Calculated properties

[LDA] MnNiS2 [Imma]: magnetic moment = 0.79 μB per atom
[PET-OMat-S (machine-learned potential)] Cd2PCl [P3m1]: heat of formation = -0.45 eV/atom
[PBE] PbGe2Te3 [P-3m1]: Debye temperature Θ_D from the average sound velocity = 236.7 K
[MACE-MPA-0 (machine-learned potential)] Rb5AuSb2 [R-3m]: heat of formation = -0.44 eV/atom
[PBE] B1 CdO, +0.8% uniaxial strain along [110] (remark: without LO-TO splitting): highest Γ-point phonon frequency = 243 cm⁻¹ [observed: unstrained CdO (rocksalt, Fm-3m): highest zone-centre phonon 262 cm⁻¹ (infrared measurements)]
[SCAN] LaSnAlTiO6 [F-43m], +2% uniaxial strain along [111], other dimensions held: total energy per atom referenced to zero strain = -19.70 meV atom⁻¹, σ (uniaxial, tension positive) = 1.680 GPa
[LDA] Sc2AgSn [F-43m]: cell volume per atom = 19.8 A^3/atom
[SevenNet-l3i5 (machine-learned potential)] Hg2Zn4Se3Te3 [P3m1]: cell volume per atom = 28.9 A^3/atom
[MACE-MPA-0 (machine-learned potential)] Li2PbSb2O7 [I4/mmm]: minimum optical phonon frequency ω_min at the Γ point (imaginary modes negative) = 17.40 cm⁻¹
[PBEsol] SnSi3 [Fmm2], +2% uniaxial strain along [001]: lattice parameter a = 4.005 Å, b-axis lattice constant = 9.524 Å, length of lattice vector c = 10.37 Å, theoretical density = 3.409 g/cm3, average nearest-neighbor distance ⟨d_NN⟩ = 2.422 Å, distance from tin to the closest atom in its first coordination shell = 2.559 Å
[PBEsol] Fe2CoNi [Pmmm]: magnetic moment = 1.78 μB per atom
[PET-OMat-S (machine-learned potential)] W3Ag [P2/m]: heat of formation = 0.47 eV/atom
[r2SCAN+rVV10] TaMoTe4 [P-6m2] (remark: doubtful: it includes the strain energy of another functional's geometry): heat of formation = -0.33 eV/atom
[PBEsol] zinc-blende SnC: lattice parameter a = 5.027 Å, theoretical density = 6.833 g/cm3, average nearest-neighbor distance ⟨d_NN⟩ = 2.177 Å
[LAK] CdSiNSb [P3m1], at 1.5 GPa: cell volume per atom = 21.7 A^3/atom
[PET-OMat-S (machine-learned potential)] CoZnO2 [P3m1], +0.75% biaxial strain in the (0001) plane (remark: not the ground state): cell volume per atom = 12.5 A^3/atom